DFT results

| Crystal | Symmetry | System | lab value | Functional | Remark | Result |
|---|---|---|---|---|---|---|
| RbScF4 | P4/mbm, no. 127 | on the lattice of RbAlF4 | - | DFT (PBE) | doubtful | computed energy gap 6.40 eV |
| MoW | Cmmm | - | - | PET-MAD-S 1.6 (machine-learned potential) | - | average volume per atom 15.9 Å^3/atom |
| Mn2IrPd | C2/m, no. 12 | +2% biaxial strain in the (001) plane | - | PW91 | - | mean density of states in a window of roughly ±0.4 eV centred on EF 0.863 states/eV per atom; maximum atom-resolved spin moment 3.522 μ_B |
| TiSiC2 | P-4m2, no. 115 | - | - | LAK | - | conduction-band effective mass 0.53 m0 |
| B2 TiCu | Pm-3m | - | - | revPBE | doubtful | mean density of states in a window of roughly ±0.2 eV centred on EF 0.771 states/eV per atom; spin polarization near EF -4.90 % |
| La2Co3 | Cmce, no. 64 | - | - | DFT (PBEsol) | - | longest La–X distance (X = first-shell neighbor) 3.597 Å |
| K2Ge2Cl3Br3 | P-4m2 | - | - | DFT (PBEsol) | doubtful: the gap is so narrow that the bands may be inverted | direction-averaged hole mass mh (harmonic mean) 0.029 m0 |
| Sc5InN6 | Cmmm, no. 65 | +2% biaxial strain in the (100) plane, other dimensions held | - | r2SCAN meta-GGA | - | mean nearest-neighbor separation 2.256 Å; shortest bond length from In to its first coordination sphere 2.268 Å; longest In–X distance (X = first-shell neighbor) 2.391 Å |
| fluorite-type NiSi2 | - | at 3 GPa | - | DFT (PBEsol) | without LO-TO splitting | highest Γ-point phonon frequency 346 cm-1 |
| Mn3PtRu2Sb3 | P3m1, no. 156 | - | - | DFT (PBEsol) | - | computed energy gap 0.00 eV |
| SrLaGaO4 | I4mm, no. 107 | -0.5% biaxial strain in the (100) plane | - | PET-MAD-S 1.6 (machine-learned potential) | - | strain energy 0.572 meV atom⁻¹; average in-plane stress (tensile positive) -1.402 GPa |
| ordered AgInI0.5Cl0.5Br | P4mm, no. 99 | - | - | DFT (PBE) | without LO-TO splitting | highest Γ-point phonon frequency 140 cm-1 |
| ZnTe | F-43m, no. 216 | -0.75% biaxial strain in the (001) plane | unstrained ZnTe (cubic, F-43m): band gap = 2.25 eV (300 K) | HSE06 hybrid DFT | - | computed energy gap 1.99 eV |
| ordered Na0.5Li0.5Se | P3m1, no. 156 | - | - | DFT-LDA | - | formation energy per atom -0.84 eV per atom |
| HfSi3O8 | Fmm2, no. 42 | at 6 GPa | - | DFT (PBE) | - | average volume per atom 19.4 Å^3/atom |
| HfNI | - | atomically thin sheet | - | DFT (PBEsol) | - | IP 5.01 eV |
| rutile RuO2 | - | - | volume = 10.45 Å³/atom (diffraction) | DFT (PBE) | - | average volume per atom 10.6 Å^3/atom |
| Pd7Ga3 | C2/m, no. 12 | -2% biaxial strain in the (001) plane | - | DFT (PBE) | - | average volume per atom 14.9 Å^3/atom |
| In6PAs4Sb | R3, no. 146 | - | - | PBE+D3 | doubtful: it includes the strain energy of another functional's geometry | formation energy per atom -0.21 eV per atom |
| MoFeB | P-62m, no. 189 | - | - | MS2 | - | mean density of states in a window of roughly ±0.2 eV centred on EF 0.358 states/eV per atom; spin polarization near EF 14.10 %; maximum atom-resolved spin moment 1.071 μ_B |
| ordered W0.5Mo0.5Te2 | P-6m2, no. 187 | - | - | PBEsol+D3(BJ) | - | average volume per atom 22.8 Å^3/atom |
| KSbCrO3 | Imm2, no. 44 | - | - | DFT (PBEsol) | - | net magnetic moment μ 0.47 μ_B/atom |
| Pb3Sn2S2Se3 | R3m, no. 160 | -1.5% biaxial strain in the (001) plane | - | MACE-MPA-0 (machine-learned potential) | - | average volume per atom 27.7 Å^3/atom |
| KAgIn2Se4 | I-4 | at 2 GPa | - | DFT (PBE) | - | average volume per atom 28.4 Å^3/atom |
| Sr2NCl | R-3m, no. 166 | - | - | DFT (PBEsol) | - | static dielectric constant ε0 15.3 |
| TiFe3B4 | Pm | - | - | DFT (PBE) | - | ρ 6.173 g/cm^3; mean nearest-neighbor separation 1.975 Å; lattice constant a 4.226 Å; b 2.968 Å; unit cell dimension c 5.550 Å; cell angle beta (conventional cell) 91.55 ° |
| ordered Ge2.5Si0.5N4 | I-4, no. 82 | +1% biaxial strain in the (001) plane | - | PET-OMAD-S (machine-learned potential) | - | strain energy 1.714 meV atom⁻¹; average in-plane stress (tensile positive) 2.512 GPa |
| Sr2Ni2Cd | C2/c | - | - | DFT (PBE) | - | average volume per atom 23.9 Å^3/atom |
| LaZnSbSe | P4/nmm, no. 129 | - | - | SevenNet-l3i5 (machine-learned potential) | doubtful: it relaxed to a cell whose proportions differ from the given one's by over 8% | elastic modulus C44 14.95 GPa; Voigt-Reuss-Hill Poisson ratio ν_VRH 0.407; polycrystalline longitudinal elastic wave velocity vl 3.217 km s⁻¹; S-wave velocity of the polycrystalline material 1.276 km s⁻¹; θD from elastic constants 145.7 K |
| BAs | P63/mmc | +3% uniaxial strain along [11-20] | unstrained BAs (zinc blende, F-43m): highest zone-centre phonon = 698 cm⁻¹ (single crystal, 294 K, Raman spectroscopy) | vdW-DF | without LO-TO splitting | highest Γ-point phonon frequency 761 cm-1 |
| Pb2BiAsO6 | P4/mmm | - | - | DFT (PBEsol) | - | mean density of states in a window of roughly ±0.2 eV centred on EF 0.167 states/eV per atom |
| ScTaGa2As2 | F222, no. 22 | - | - | PET-OMAD-S (machine-learned potential) | - | average volume per atom 16.6 Å^3/atom |